DFT results

* ordered In0.5Al0.5Te in R-3m: SevenNet-l3i5 (machine-learned potential) (remark: without LO-TO splitting) top zone-centre optical mode 215 cm^-1
* CaHgIn10 in P6/mmm: PET-OMAD-S (machine-learned potential) (remark: without LO-TO splitting) top zone-centre optical mode 187 cm^-1
* ordered Pb2GeSe2Te0.5S0.5 in Amm2: MACE-MPA-0 (machine-learned potential) (remark: without LO-TO splitting) top zone-centre optical mode 222 cm^-1
* YBi2O4Cl in P4/mmm: PBEsol (remark: without LO-TO splitting) top zone-centre optical mode 533 cm^-1
* CdI2-type PtSe2, pressurized to 3 GPa: vdW-DF-cx (remark: without LO-TO splitting) top zone-centre optical mode 221 cm^-1
* MoP in P-6m2, +2.4% biaxial strain in the (0001) plane, other dimensions held: PBEsol (remark: without LO-TO splitting) top zone-centre optical mode 388 cm^-1 [experiment: unstrained MoP (P-6m2): highest zone-centre phonon = 409 cm⁻¹ (single crystal, Raman at room temperature)]
* Ga2AlAs3 in P3m1: PBEsol (remark: without LO-TO splitting) top zone-centre optical mode 363 cm^-1
* ordered Ge0.375Si0.625 in Pmm2, +2% equibiaxial strain in (001): Tersoff (force field) (remark: without LO-TO splitting) top zone-centre optical mode 504 cm^-1
* CO2 in P6_222: PET-MAD-S 1.6+D3(BJ) (machine-learned potential) (remark: without LO-TO splitting) top zone-centre optical mode 1299 cm^-1 [experiment: CO2 (alpha-CO2 (cubic), Pa-3): highest zone-centre phonon = 2344 cm⁻¹ (film, 65 K, infrared transmission spectroscopy)]
* AgCoO2 in R-3m, +3% [0001]/[11-20] shear strain: PET-OMat-S+D3(BJ) (machine-learned potential) (remark: without LO-TO splitting) top zone-centre optical mode 674 cm^-1
* Ga3Al4PAs6 in Cm: PET-MAD-S 1.6 (machine-learned potential) (remark: without LO-TO splitting) top zone-centre optical mode 406 cm^-1
* PtS in P4_2/mmc, +2% equibiaxial strain in (001): GFN1-xTB (tight binding) (remark: doubtful: it relaxed to a cell whose proportions differ from the given one's by over 8%; without LO-TO splitting) top zone-centre optical mode 377 cm^-1
* CuPt-ordered GaAs0.5Sb0.5, using the Al2AsSb cell parameters: PET-OMat-S (machine-learned potential) (remark: without LO-TO splitting) top zone-centre optical mode 240 cm^-1
* Ba3ZrPb2O9 in P-3m1: MACE-MPA-0 (machine-learned potential) (remark: without LO-TO splitting) top zone-centre optical mode 701 cm^-1
* As2OTe2 in P4/nmm: MACE-MPA-0 (machine-learned potential) (remark: without LO-TO splitting) top zone-centre optical mode 295 cm^-1
* ordered ZnMnSe0.5Te1.5 in P3m1: SevenNet-l3i5 (machine-learned potential) (remark: without LO-TO splitting) top zone-centre optical mode 154 cm^-1